Simulation summary

r²SCAN gives K3BaMgSn (Cmcm) a cell volume per atom of 55.8 Å^3/atom.
HSE06 predicts that Ba(N3)Cl (I-4m2, No. 119) has a theoretical smallest direct gap of 5.65 eV.
rev-vdW-DF2 gives cubic GeTe a magnetic moment of 0.00 μ_B/atom.
r²SCAN gives BeC4O4 (I-4, No. 82) a theoretical smallest direct gap of 3.43 eV.
HSE06 predicts that BaMg2N2 (P-3m1, No. 164) has a theoretical smallest direct gap of 2.29 eV.
r²SCAN predicts that BiGaO3 (Pc) has a ρ of 7.07 g/cm^3, an energy above the lowest-energy combination of other phases of 47 meV/atom and a cohesion energy of 4.38 eV/atom.
DD-r2SCANH gives AlSCl (P21/c, No. 14) a theoretical bandgap of 7.07 eV.
r²SCAN gives epsilon-Cu3Sb a ρ of 8.90 g/cm^3, an energy above the lowest-energy combination of other phases of 101 meV/atom, a cohesion energy of 3.46 eV/atom and a total density of states (TDOS) at EF of 0.25 per eV per atom.
HSE06 gives KTlWO4 (P212121, No. 19) a theoretical bandgap of 5.06 eV.
HSE06 gives LiZnI7 (P1, No. 1) a theoretical smallest direct gap of 2.11 eV.
r²SCAN predicts that Na3Li2IO6 (C2/m, No. 12) has a static dielectric constant κ of 6.5.
r2SCAN+rVV10 gives AgFeSe2 (P-4m2, No. 115) a formation energy from the elements of -0.26 eV/atom.
r²SCAN gives LiAsTe2 (Cc, No. 9) a highest hole effective mass in any crystal direction of 2.37 m₀, an energy separation between the highest and second-highest valence bands at the VBM k-point of 0.88 eV, a closest approach in energy of the next band to the lowest conduction band in the vicinity of the CBM of 1.19 eV, a minimum energy spacing between the highest and second-highest valence bands near the band edge of 0.00 eV, an energy of the lowest opposite-spin conduction state above the conduction band minimum of 0.00 eV and a magnitude of the exchange splitting of the valence band edge of 0.00 eV.
In experiments on AcF3 (LaF3 type, P-3c1), the density is 7.88 g/cm³ (X-ray diffraction). r2SCAN+rVV10 gives AcF3 (P63/mmc, No. 194) a ρ of 7.88 g/cm^3, an energy above the lowest-energy combination of other phases of 13 meV/atom and a cohesion energy of 6.24 eV/atom.
r2SCAN+rVV10 gives Y5Ir3 (P63/mcm, No. 193) a magnetic moment of 0.00 μ_B/atom.
HSE06 with spin-orbit coupling predicts that La2Bi3Te3I9 (Cm, No. 8) has a direct–fundamental bandgap difference ΔEg in HSE06 with SOC of 0.08 eV.
r²SCAN predicts that Th4Sb3 (I-43d, No. 220) has a largest local moment of 0.25 μB, a Js of 0.11 T, an absolute value of the spin polarization at EF of 34 % and an energy by which FM order is favored over the best competing order of 12.7 meV per magnetic atom.
In the lab, Lu2Ge2O7 (P41212) shows a volume of 12.43 Å³/atom (diffraction). r²SCAN gives Lu2Ge2O7 (C2/m, No. 12) a cell volume per atom of 13.6 Å^3/atom.
r²SCAN predicts that DyPt3Be2 (P6/mmm, No. 191) has a formation energy from the elements of -1.06 eV/atom.
r2SCAN+U gives LiNi2FeO4 (I-4m2, No. 119) a formation energy from the elements of -1.56 eV/atom.
r2SCAN+rVV10 gives CaTeBrF (P21/m, No. 11) a theoretical bandgap of 0.00 eV.
r²SCAN predicts that BaAuPb3 (Cmmm, No. 65) has a frequency of the highest optical mode at q = 0 neglecting LO–TO splitting of 133 cm-1 and a lowest optical phonon frequency of -38 cm-1.
a learned potential, Reuss's bound at 300 K, on a structure that the potential relaxed and DFT didn't predicts that Mg4Ir7Sb6 (Im-3m, No. 229) has a KR (300 K, MLIP) of 151.3 GPa.
r2SCAN+rVV10 predicts that LiY3SiS7 (P63, No. 173) has a theoretical bandgap of 2.57 eV.
Experiment gives CsAgCl2 (Cmcm) a volume of 29.84 Å³/atom (diffraction). r²SCAN predicts that tetragonal CsAgCl2 has a cell volume per atom of 31.6 Å^3/atom.
r²SCAN predicts that BaZrSe2 (P4/mmm, No. 123) has an intermediate principal plasma energy normalized to the largest of 0.36, an avg. imaginary dielectric constant from band-to-band transitions (800–2500 nm) of 8.0, a mean absorption cross section per unit volume of a small sphere in water at wavelengths from 700 to 1350 nm of 8.6 μm² per μm³ and a mean absorption cross section per unit volume of a small sphere in water at wavelengths from 400 to 700 nm of 12.9 μm² per μm³.
HSE06 gives SrPoF4 (I4/mcm, No. 140) a theoretical bandgap of 2.54 eV.
r²SCAN gives NaZnWN3 (Cmme, No. 67) a formation energy from the elements of -0.39 eV/atom.
r²SCAN predicts that Sc3AuBe3Si2 (P-62m, No. 189) has a ρ of 5.08 g/cm^3, an energy above the lowest-energy combination of other phases of -7 meV/atom, a cohesion energy of 4.66 eV/atom and a total density of states (TDOS) at EF of 0.17 per eV per atom.
r2SCAN+rVV10 predicts that Na2O2 (P-62m) has a magnetic moment of 0.00 μ_B/atom.
r2SCAN+rVV10 predicts that K2TeS2 (Imm2) has a static dielectric constant κ of 12.2.
HSE06 with spin-orbit coupling predicts that CaScSbTe (P4/mmm) has an energy gap Eg from HSE06 with spin-orbit interaction of 0.00 eV, a signed inversion gap at the HSE06 level (positive if normal, negative if inverted) of -0.33 eV and a topological energy gap from the HSE06 hybrid functional of 0.00 eV.